Computed values

LiCdAlTe3 (Cm) | r2SCAN50 | calculated direct gap E_g,dir 4.507 eV
PbBiAsO5 (P-1) | HISS | calculated direct gap E_g,dir 5.177 eV
CdGa4Sb4S (R3m) | r2SCAN | calculated direct gap E_g,dir 0.369 eV
ScNiO3 (Pnma), spins alternating (110) planes | r2SCAN | calculated direct gap E_g,dir 0.723 eV
disilicon dinitride oxide (Cmc21), [100]–[010] shear strain: +1.2% | LAK | calculated direct gap E_g,dir 5.588 eV
Zn2GeSiN4 (I-42m) | B3PW91 | calculated direct gap E_g,dir 3.602 eV
tin monocarbide (P63/mmc) | N12 | calculated direct gap E_g,dir 0.370 eV
Ca2HgO2Br2 (C2/m) | MGGAC | calculated direct gap E_g,dir 4.323 eV
IrBiSe (P213), uniaxially strained by +1.6% along [111], zero transverse strain | MS1 | calculated direct gap E_g,dir 1.103 eV
K3BiAs6Se12 (P-3), -1% uniaxial strain along [1-100] | HSE06 | calculated direct gap E_g,dir 2.192 eV
anatase titania, uniaxially strained by -1.5% along [100], zero transverse strain | MS0 | calculated direct gap E_g,dir 3.046 eV [expt.: unstrained TiO2 (anatase, I41/amd): smallest direct gap 3.98 eV (experiment quoted from earlier work)]
magnesium dicarbide (P42/mnm), +0.75% (110) biaxial strain | evGW@r2SCAN | calculated direct gap E_g,dir 5.653 eV
Mo15Sn2Se19 (R-3c), under biaxial strain of -3% in the (0001) plane, other dimensions fixed | CAM-B3LYP | calculated direct gap E_g,dir 2.393 eV | E_strain 14.17 meV/atom | average in-plane normal stress (+ tensile, − compressive) -3.571 GPa
gold trichloride (P21/c), +2% (001) biaxial strain | rev-vdW-DF2 | calculated direct gap E_g,dir 1.137 eV
BaLaKS3 (Cmcm), fixed BaLaAgS3 cell | HSE06 | calculated direct gap E_g,dir 2.771 eV
Mg5ZnS4TeSe (Pm) | MN12-SX | calculated direct gap E_g,dir 2.339 eV